Calculated properties

PBEsol+D3(BJ) gives Zn2HgMg2Te5(11-20) surface [R3m] (thickness t = 6.8 Å) an ionization potential of 5.20 eV.
PBE+D3(BJ) predicts that a sheet of Bi2Sb2SeTe5 [Pm] (2 layers) (remark: doubtful) has an ionization potential of 4.96 eV.
PBE predicts that Zn2CaAs2(11-20) surface [P-3m1] (thickness t = 6.3 Å) has an ionization potential of 4.23 eV.
HSE06@PBE gives the (100) surface of GeSiO4 [Cmmm] (9.2 Å film) an ionization potential of 9.20 eV.
PBE predicts that a 2D sheet of GeBiInTe4 [R3m] (2-layer-thick film) (remark: doubtful) has an ionization potential of 4.82 eV.
MS2 gives the (11-20) surface of InAlSb2 [R3m] (9.0 Å film) an ionization potential of 4.94 eV.
LAK gives Cs2BrCl(11-20) surface [R-3m] (thickness t = 5.0 Å) an ionization potential of 5.87 eV.
As measured, the (110) surface of GaSb (F-43m) has an ionisation energy of 4.79 eV (single crystal, (110) face, 1x1 surface). PBE+D3(BJ) predicts that zinc-blende GaSb(110) surface (thickness t = 6.6 Å) has an ionization potential of 4.57 eV.
HSE06@PBE predicts that the (010) surface of PtPdSe4 [P21/c] (8.9 Å film) has an ionization potential of 5.27 eV.
r2SCAN+D3(BJ) gives a neutral Te vacancy (site 4 of 4) in a sheet of Bi2Sb2SeSTe4 (20-atom cell) (remark: doubtful) an ionization potential of 5.44 eV.
HSE06@PBE predicts that Sr2PbO4-type SnCd2O4(010) surface (thickness t = 14.9 Å) has an ionization potential of 7.12 eV.
PBE gives the (11-20) surface of CdPbSeTe [P3m1] (9.2 Å film) an ionization potential of 4.66 eV.
WC predicts that the (11-20) surface of ferroelectric LiTaO3 [R3c] (10.4 Å film) has an ionization potential of 6.71 eV.
Measurements on TiO2 (phase not stated) find an ionisation energy of 7.3 eV. BLYP gives the (100) surface of TiO2(B) [C2/m] (11.7 Å film) an ionization potential of 7.11 eV.
Experiment gives the (10-10) surface of ZnO (P63mc) an ionisation energy of 7.82 eV ((10-10) face). HSE06@PBE predicts that wurtzite ZnO(10-10) surface [P63mc] (thickness t = 11.2 Å) has an ionization potential of 7.34 eV.
PBE predicts that the (10-11) surface of T2-MgAl2C2 [P-3m1] (7.9 Å film) has an ionization potential of 3.60 eV.
Experimentally, CdS (P63mc) has an ionisation energy of 7.26 eV (photoemission). LDA predicts that the (10-10) surface of CdS [P63/mmc] (9.9 Å film) has an ionization potential of 5.87 eV.
HSE06@PBE predicts that 2H-SiC(10-10) surface [P63mc] (hydrogen-terminated film, 13.4 Å thick) has an ionization potential of 5.50 eV.
PBE gives the (110) surface of thortveitite-type In2Ge2O7 [C2/m] (10.6 Å film) an ionization potential of 7.39 eV.
MS2 predicts that a 2D sheet of BiSbSe3 [R3m] (3-layer-thick film) (remark: doubtful) has an ionization potential of 5.28 eV.
r2SCAN gives SnGeO4(001) surface [I41/a] (thickness t = 5.4 Å) an ionization potential of 8.11 eV.
PBE predicts that MnCdTe2(11-20) surface [P3m1] (thickness t = 9.0 Å) (remark: not the ground state) has an ionization potential of 4.82 eV.
PBE gives β-SnF2(001) surface [P212121] (thickness t = 12.4 Å) an ionization potential of 5.43 eV.
Experiment gives SiO2 (amorphous) an ionisation energy of 9.4 eV. TPSS gives alpha-quartz SiO2(0001) surface [P3221] (thickness t = 9.1 Å) an ionization potential of 8.40 eV.
PBE gives the (11-20) surface of GaInAsSb [R3m] (6.6 Å film) an ionization potential of 4.78 eV.
PBE+D3(BJ) predicts that a 2D sheet of 2H-WSSe [P63mc] (3-layer-thick film) (remark: doubtful) has an ionization potential of 3.70 eV.
r2SCAN gives diamond cubic Si(001) surface (hydrogen-terminated film, 5.4 Å thick) an ionization potential of 5.57 eV.
rSCAN predicts that CuPt-ordered GaInP2(11-20) surface (thickness t = 10.0 Å) has an ionization potential of 5.52 eV.
HSE06 gives a 2D sheet of SnTiZr2N4Cl4 [Fmm2] (3-layer-thick film) (remark: doubtful) an ionization potential of 7.29 eV.
HSE06 predicts that a 2D sheet of ZrHfSe4 has an ionization potential of 5.96 eV.
revPBE+D3(BJ) gives a 2D sheet of In2SeS [P3m1] (4-layer-thick film) (remark: doubtful) an ionization potential of 5.40 eV.
In the lab, AgCl (Fm-3m) shows an ionisation energy of 6 eV (photoemission threshold). PBE0@PBE predicts that B1 AgCl(001) surface (thickness t = 21.8 Å) has an ionization potential of 7.02 eV.